Computed values

B5H9 (space group I4mm, #107) by DD-RSH-CAM -> onset of strong absorption (10 per μm) 9.156 eV, reflectance at 589 nm 5.281 %, refractive index at 589 nm 1.597, extinction coefficient at 589 nm 0.000, refractive index at 193 nm 1.750, extinction coefficient at 193 nm 0.000
CrK3O4 (space group I-42m, #121) by r²SCAN -> onset of strong absorption (10 per μm) 2.990 eV, reflectance at 589 nm 9.882 %, refractive index at 589 nm 1.903, extinction coefficient at 589 nm 0.137, refractive index at 193 nm 2.047, extinction coefficient at 193 nm 1.094
Bi2O6Sr (space group P-31m, #162) by r²SCAN -> onset of strong absorption (10 per μm) 2.829 eV, reflectance at 589 nm 16.16 %, refractive index at 589 nm 2.342, refractive index at 193 nm 2.130, extinction coefficient at 193 nm 0.589
cinnabar-type CdTe by SCAN+rVV10 -> onset of strong absorption (10 per μm) 2.304 eV, reflectance at 589 nm 36.06 %, refractive index at 589 nm 3.986, extinction coefficient at 589 nm 0.272, refractive index at 193 nm 1.147, extinction coefficient at 193 nm 2.067 [measured: CdTe (F-43m): refractive index = 2.6 (at 10000 nm)]
tetragonal BiOBr (space group P4/nmm), -3% biaxial strain in the (001) plane by rev-vdW-DF2 -> onset of strong absorption (10 per μm) 3.455 eV, reflectance at 589 nm 23.46 %, refractive index at 589 nm 2.879, extinction coefficient at 589 nm 0.000, refractive index at 193 nm 1.589, extinction coefficient at 193 nm 2.255 [measured: BiOBr (layered BiOBr, P4/nmm): refractive index = 2.2 (nanostructure, at 1550 nm, in the basal plane, spectral ellipsometry)]
antiperovskite OSnSr3 (space group Pm-3m, #221) by HSE06 -> onset of strong absorption (10 per μm) 1.369 eV, reflectance at 589 nm 32.57 %, refractive index at 589 nm 3.211, extinction coefficient at 589 nm 1.146, refractive index at 193 nm 0.960, extinction coefficient at 193 nm 1.237
calcite-type BGaO3, on the lattice of IrBO3 by RS-DDH -> onset of strong absorption (10 per μm) 8.012 eV, reflectance at 589 nm 7.461 %, refractive index at 589 nm 1.752, extinction coefficient at 589 nm 0.000, refractive index at 193 nm 1.992, extinction coefficient at 193 nm 0.054
AgAlCl6FrK (space group F-43m, #216) by TM -> onset of strong absorption (10 per μm) 5.038 eV, reflectance at 589 nm 10.22 %, refractive index at 589 nm 1.940, extinction coefficient at 589 nm 0.000, refractive index at 193 nm 2.142, extinction coefficient at 193 nm 0.513
KRhGeS4 (space group Imma) by LC-ωPBE -> onset of strong absorption (10 per μm) 5.994 eV, reflectance at 589 nm 16.29 %, refractive index at 589 nm 2.353, extinction coefficient at 589 nm 0.000, refractive index at 193 nm 3.308, extinction coefficient at 193 nm 0.422
CrO8SiY2 (space group I-4, #82), at 2 GPa by HSE06 -> onset of strong absorption (10 per μm) 2.290 eV, reflectance at 589 nm 21.82 %, refractive index at 589 nm 2.739, extinction coefficient at 589 nm 0.184, refractive index at 193 nm 1.849, extinction coefficient at 193 nm 0.718
GeP2Zn (space group Pmm2, #25) by EV93 -> onset of strong absorption (10 per μm) 2.029 eV, reflectance at 589 nm 31.90 %, refractive index at 589 nm 3.518, extinction coefficient at 589 nm 0.500, refractive index at 193 nm 1.553, extinction coefficient at 193 nm 2.563 [measured: GeP2Zn (chalcopyrite, I-42d): refractive index = 3.09]
As5In6P (space group R3, #146) by PBE0 -> onset of strong absorption (10 per μm) 2.727 eV, reflectance at 589 nm 29.13 %, refractive index at 589 nm 3.321, extinction coefficient at 589 nm 0.268, refractive index at 193 nm 2.131, extinction coefficient at 193 nm 2.875
CaIrO3-type MgO3Si by PBE0 -> onset of strong absorption (10 per μm) 8.869 eV, reflectance at 589 nm 6.578 %, refractive index at 589 nm 1.690, extinction coefficient at 589 nm 0.000, refractive index at 193 nm 1.802, extinction coefficient at 193 nm 0.000 [measured: MgO3Si (clinoenstatite): refractive index = 1.654 (at 589 nm, single listed index)]
MoO6Sr3 (space group C2/m, #12) by HSE06 -> onset of strong absorption (10 per μm) 4.306 eV, reflectance at 589 nm 12.37 %, refractive index at 589 nm 2.085, extinction coefficient at 589 nm 0.000, refractive index at 193 nm 1.657, extinction coefficient at 193 nm 0.582
double perovskite AlO6Sr2Ta (space group Fm-3m, #225), +0.5% biaxial strain in the (110) plane by r2SCAN0 -> onset of strong absorption (10 per μm) 6.866 eV, reflectance at 589 nm 9.984 %, refractive index at 589 nm 1.924, extinction coefficient at 589 nm 0.000, refractive index at 193 nm 2.418, extinction coefficient at 193 nm 0.019
BLiSe2 (space group I-42d, #122), -0.5% uniaxial strain along [001] by LDA -> onset of strong absorption (10 per μm) 3.711 eV, reflectance at 589 nm 23.23 %, refractive index at 589 nm 2.861, extinction coefficient at 589 nm 0.000, refractive index at 193 nm 2.274, extinction coefficient at 193 nm 2.319
NaLi2MoO4 (space group I-42m) by r2SCAN-L -> onset of strong absorption (10 per μm) 4.363 eV, reflectance at 589 nm 12.28 %, refractive index at 589 nm 2.043, extinction coefficient at 589 nm 0.236, refractive index at 193 nm 2.390, extinction coefficient at 193 nm 1.035
HfSe3Sr (space group Amm2, #38), on the lattice of BaHfSe3 by TASK -> onset of strong absorption (10 per μm) 2.249 eV, reflectance at 589 nm 27.87 %, refractive index at 589 nm 3.205, extinction coefficient at 589 nm 0.302, refractive index at 193 nm 2.106, extinction coefficient at 193 nm 1.062
BaNbSbO6 (space group P312) by DD-RSH-CAM -> onset of strong absorption (10 per μm) 6.655 eV, reflectance at 589 nm 8.513 %, refractive index at 589 nm 1.824, extinction coefficient at 589 nm 0.000, refractive index at 193 nm 2.338, extinction coefficient at 193 nm 0.048
Ag2Li2TiS4 (space group I-42m), +1% uniaxial strain along [001] by r²SCAN -> onset of strong absorption (10 per μm) 2.509 eV, reflectance at 589 nm 24.28 %, refractive index at 589 nm 2.943, extinction coefficient at 589 nm 0.002, refractive index at 193 nm 2.047, extinction coefficient at 193 nm 0.953
Cs2TlPO4 (space group Imm2) by GW (G0W0 from r2SCAN) -> onset of strong absorption (10 per μm) 5.616 eV, reflectance at 589 nm 7.367 %, refractive index at 589 nm 1.745, extinction coefficient at 589 nm 0.000, refractive index at 193 nm 1.931, extinction coefficient at 193 nm 0.393
4H-SnS2 (space group P63mc) by DD-r2SCANH -> onset of strong absorption (10 per μm) 3.473 eV, reflectance at 589 nm 20.99 %, refractive index at 589 nm 2.691, extinction coefficient at 589 nm 0.000, refractive index at 193 nm 3.246, extinction coefficient at 193 nm 1.665 [measured: SnS2 (P-3m1): refractive index = 2.16 (along c)]
In2S3 (space group R-3m, #166) by revM11 -> onset of strong absorption (10 per μm) 6.860 eV, reflectance at 589 nm 11.83 %, refractive index at 589 nm 2.049, extinction coefficient at 589 nm 0.000, refractive index at 193 nm 2.473, extinction coefficient at 193 nm 0.001 [measured: In2S3 (γ, P-3m1): refractive index = 3.06 (300 K, As-doped)]
Bi2O6Te (space group Cmce, #64), at 3 GPa by HSE06 -> onset of strong absorption (10 per μm) 4.154 eV, reflectance at 589 nm 15.38 %, refractive index at 589 nm 2.291, extinction coefficient at 589 nm 0.000, refractive index at 193 nm 2.912, extinction coefficient at 193 nm 1.214
As2Cd (space group I4122, #98), -1% biaxial strain in the (110) plane by mBEEF -> onset of strong absorption (10 per μm) 1.835 eV, reflectance at 589 nm 42.29 %, refractive index at 589 nm 4.556, extinction coefficient at 589 nm 0.843, refractive index at 193 nm 1.326, extinction coefficient at 193 nm 2.248
CaCl6CsSb (space group P312, #149), +1% biaxial strain in the (0001) plane by PBEsol -> onset of strong absorption (10 per μm) 3.558 eV, reflectance at 589 nm 11.08 %, refractive index at 589 nm 1.998, extinction coefficient at 589 nm 0.000, refractive index at 193 nm 1.071, extinction coefficient at 193 nm 0.203
CaIrO3-type GeMgO3, -1% biaxial strain in the (100) plane by PBEsol -> onset of strong absorption (10 per μm) 4.494 eV, reflectance at 589 nm 12.05 %, refractive index at 589 nm 2.064, extinction coefficient at 589 nm 0.000, refractive index at 193 nm 2.337, extinction coefficient at 193 nm 0.354 [measured: unstrained GeMgO3 (phase not stated): refractive index = 1.759 (at 589 nm, greatest principal value)]
CdHgMg2Te4 (space group P3m1, #156), on the lattice of Mg2HgZnTe4 by PBEsol -> onset of strong absorption (10 per μm) 2.332 eV, reflectance at 589 nm 28.19 %, refractive index at 589 nm 3.233, extinction coefficient at 589 nm 0.301, refractive index at 193 nm 1.351, extinction coefficient at 193 nm 2.268
HfMo4O16Zr (space group C2, #5), +0.5% biaxial strain in the (001) plane by PBEsol -> onset of strong absorption (10 per μm) 3.333 eV, reflectance at 589 nm 19.68 %, refractive index at 589 nm 2.595, extinction coefficient at 589 nm 0.000, refractive index at 193 nm 2.152, extinction coefficient at 193 nm 1.251
CaO4Ru (space group I41/amd, #141) by PBEsol -> onset of strong absorption (10 per μm) 0.787 eV, reflectance at 589 nm 17.25 %, refractive index at 589 nm 2.369, extinction coefficient at 589 nm 0.318, refractive index at 193 nm 1.843, extinction coefficient at 193 nm 1.159
Bi2Ca5O2 (space group P4/mmm, #123), +1.2% biaxial strain in the (001) plane by GW (G0W0 from HSE06) -> onset of strong absorption (10 per μm) 2.670 eV, reflectance at 589 nm 24.07 %, refractive index at 589 nm 2.926, extinction coefficient at 589 nm 0.007, refractive index at 193 nm 1.380, extinction coefficient at 193 nm 2.228
Mg2PN3 (space group Cmc21), +1.5% uniaxial strain along [001] by N12 -> onset of strong absorption (10 per μm) 5.215 eV, reflectance at 589 nm 12.73 %, refractive index at 589 nm 2.110, extinction coefficient at 589 nm 0.000, refractive index at 193 nm 2.676, extinction coefficient at 193 nm 0.980